Calculated properties

At the DFT-PBEsol level, Cu2NF [P-4m2, no. 115] (under 5 GPa) shows a density of states within about 0.2 eV of the Fermi level of 0.308 states/eV per atom and a mean Fermi velocity of 3.622 10⁵ m/s. According to DFT-PBEsol, Pb2HfSnO6 [P4mm, no. 99] (+0.5% (001) biaxial strain) has a strain normal to the (001) plane of -0.374 %. According to r²SCAN+SOC, lutetium monotelluride [P6_3/mmc, no. 194] has a density of states within about 0.2 eV of the Fermi level of 0.750 states/eV per atom and a mean Fermi velocity of 4.130 10⁵ m/s. At the GFN1-xTB (tight binding) level, SnSiGe2 [R3m, no. 160] (-1.6% strain applied along the [0001] axis) shows a volume of 25.2 Å³ per atom. At the DFT-PBEsol level, CdO [F-43m] (+2% biaxial strain in the (110) plane, other dimensions held) shows an energy relative to the unstrained cell of 8.341 meV/atom and a mean in-plane stress, positive in tension of 4.182 GPa. According to DFT-PBE, PdIn2Zn [Pmm2] (on the lattice of PdCd2Zn) has a calculated band gap of 0.00 eV. According to DFT-PBE, ScCuFe2S4 [P4/mmm, no. 123] (at the lattice parameters of ScCuMn2S4) has a mean distance to the nearest neighbour of 2.374 Å and a mean distance from the Fe site to its 5 nearest neighbours of 2.258 Å. According to DFT-PBEsol, a sheet of TiSSe (-1.2% uniaxial strain in its plane, at right angles to a shortest lattice vector) has a transverse strain in the plane of 0.265 %. According to DFT-PBEsol, VOSe [Cmmm] (-2.4% uniaxial strain along [100]) has a lattice constant a of 6.258 Å, a lattice constant b of 8.913 Å, a lattice constant c of 2.958 Å, a density of 5.875 g/cm³, a mean distance to the nearest neighbour of 2.080 Å and a shortest distance from Se to its first shell of neighbours of 2.434 Å. According to HSE06@PBE, GaAl3N4 [P-43m, no. 215] (+2% (001) biaxial strain) has a calculated band gap of 4.36 eV. Experimentally, Al0.75Ga0.25N (alloy, wurtzite, P63mc) has a band gap of 5.25 eV (film, 300 K, deep-UV photoluminescence). At the DFT-PBE level, lanthanum oxide [P6/mmm, no. 191] (+2% (0001) biaxial strain) shows an energy relative to the unstrained cell of 9.806 meV/atom and a mean in-plane stress, positive in tension of 3.281 GPa. According to DFT-PBE, Na8Li3InPb4 [P-6m2, no. 187] has a density of states within about 0.4 eV of the Fermi level of 0.491 states/eV per atom. At the RPBE level, Co3NiCu3Zn [P-6m2, no. 187] (under 8 GPa) shows a net moment of 0.61 μB per atom. At the optB88-vdW level, Al3Ga3N4P2 [Amm2, no. 38] (remark: doubtful: it includes the strain energy of another functional's geometry) shows an energy of formation of -0.45 eV per atom. According to MACE-MPA-0 (machine-learned potential), SnGeSiO6 [P2, no. 3] has a volume of 17.6 Å³ per atom. At the GFN1-xTB (tight binding) level, alpha-germanium (remark: without LO-TO splitting) shows a top optical phonon of 227 cm⁻¹. Experiment gives it a highest zone-centre phonon of 300.5 cm⁻¹ (diamond cubic, 300 K, micro-Raman spectroscopy). At the DFT (LDA) level, wurtzite cadmium telluride [P6_3mc, no. 186] shows a volume of 32.5 Å³ per atom. In experiments on CdTe (F-43m), the volume is 34.01 Å³/atom (diffraction). According to DFT (r2SCAN), Ta2W2Ge3Si5 [Pm, no. 6] has a volume of 14.5 Å³ per atom. At the GFN1-xTB (tight binding) level, ZrTi2V2N5 [Immm, no. 71] (+1% (001) biaxial strain) shows a volume of 9.0 Å³ per atom. According to DFT (r2SCAN), PtNi3GeSi3 [Pm, no. 6] (-1.5% strain applied along the [001] axis) has a density of states within about 0.2 eV of the Fermi level of 0.285 states/eV per atom, an energy relative to the unstrained cell of 1.518 meV/atom and a uniaxial stress, positive in tension of -2.467 GPa. According to DFT-PBEsol, copper(II) sulfide [P4_2/mmc, no. 131] (+0.8% strain applied along the [100] axis) (remark: doubtful) has a mean transverse strain of -0.093 %. According to DFT-PBEsol, BaPbZr2O6 [Pmm2, no. 25] (ε = +1.6% along [001], all other strain components zero) has a mean distance to the nearest neighbour of 2.178 Å, a shortest distance from Zr to its first shell of neighbours of 2.008 Å and a longest distance from Zr to its first shell of neighbours of 2.265 Å. According to PET-MAD-S 1.6+D3(BJ) (machine-learned potential), Cd2Zn2S3Se [Pmm2] has a volume of 22.7 Å³ per atom. According to PET-MAD-S 1.6 (machine-learned potential), Ga3AlAs2Bi2 [Pm, no. 6] (-2% (001) biaxial strain) has a volume of 26.4 Å³ per atom.